First-principles data

With HSE06 hybrid DFT, we obtain for Al<sub>3</sub>P<sub>2</sub>As [I-4m2, no. 119] (under 3 GPa pressure) a calculated E<sub>g</sub>^dir of 2.556 eV. Calculations on Ruddlesden–Popper Sr3Ti2O7 [I4/mmm] (+1.6% biaxial strain in the (001) plane, other dimensions held) with AK13 yield a calculated E<sub>g</sub>^dir of 2.549 eV. Calculations on Rb2CaCl2I2 [I4/mmm] (at 6 GPa) with HSE06 hybrid DFT yield a calculated E<sub>g</sub>^dir of 5.342 eV. With HSE06 hybrid DFT, we obtain for AlLuO<sub>3</sub> [P2<sub>1</sub>/m, no. 11] a calculated E<sub>g</sub>^dir of 5.509 eV. Calculations on TeAsCl [P6<sub>3</sub>mc, no. 186] with HSE06+D3 yield a calculated E<sub>g</sub>^dir of 1.876 eV. With rSCAN, we obtain for Si<sub>3</sub>Ge<sub>2</sub>Sn [I-4m2, no. 119] a calculated E<sub>g</sub>^dir of 0.400 eV. Calculations on AlSc<sub>6</sub>N<sub>7</sub> [Immm, no. 71] ((001) biaxial strain, ε = +0.8%) with DFT-LDA (remark: doubtful: the gap is so narrow that the bands may be crossed or inverted) yield a calculated E<sub>g</sub>^dir of 0.392 eV. Calculations on orthorhombic ScLaO<sub>3</sub> (+2.4% strain along the [010] axis, no transverse cell relaxation) with GW (G0W0@r²SCAN) yield a calculated E<sub>g</sub>^dir of 6.548 eV. Experiment gives unstrained ScLaO3 (Pnma) a band gap of 6.0 eV (onset of optical conductivity). With r²SCANh, we obtain for HgSn<sub>2</sub>Pb<sub>2</sub>S<sub>5</sub> [Cm, no. 8] a calculated E<sub>g</sub>^dir of 1.181 eV. Calculations on Mg6S5Se [P-3m1] with HSE06 hybrid DFT yield a calculated E<sub>g</sub>^dir of 3.907 eV and a directional harmonic mean hole mass ⟨1/m<sub>h</sub>*⟩⁻¹ of 0.503 m₀. With PBEsol+D3(BJ), we obtain for zinc-blende GaN [F-43m, no. 216] a calculated E<sub>g</sub>^dir of 1.724 eV. In the lab, GaN (F-43m) shows a band gap of 3.28 eV (zincblende, 0 K). With HSE06 hybrid DFT, we obtain for Mg6SnS8 [Fm-3m] a calculated E<sub>g</sub>^dir of 2.451 eV and a directional harmonic mean hole mass ⟨1/m<sub>h</sub>*⟩⁻¹ of 0.775 m₀. Calculations on low-pressure Mg<sub>3</sub>BN<sub>3</sub> ((10-10) plane strained biaxially by +1.6%, remaining dimensions unchanged) with vdW-DF2 yield a calculated E<sub>g</sub>^dir of 1.565 eV. Calculations on Au<sub>2</sub>BaSiTe<sub>3</sub>Se [P1, no. 1] (+1.6% strain along the [100] axis, no transverse cell relaxation) with HSE06 hybrid DFT yield a calculated E<sub>g</sub>^dir of 1.477 eV, an energy difference ΔE with respect to the unstrained lattice of 0.827 meV/atom and a σ<sub>uniaxial</sub> (tensile > 0) of 0.497 GPa. Calculations on Li<sub>2</sub>Rb<sub>2</sub>GeO<sub>4</sub> [C2/m, no. 12] (lattice parameters set to Rb<sub>2</sub>Li<sub>2</sub>PbO<sub>4</sub> values) with DD-RSH-CAM yield a calculated E<sub>g</sub>^dir of 5.193 eV. With HSE06 hybrid DFT, we obtain for VScO<sub>4</sub> [P2/c, no. 13] (under 3 GPa pressure) a calculated E<sub>g</sub>^dir of 3.579 eV. Experiment gives VScO4 (I41/amd) at ambient pressure an optical gap of 3.49 eV (77 K, lowest band of the luminescence excitation spectrum).